SmPdSn (Pnma): calculated and measured properties

Volume: lab: 22.48 Å³/atom (diffraction) | calculated: DFT-r2SCAN 22.86 Å³/atom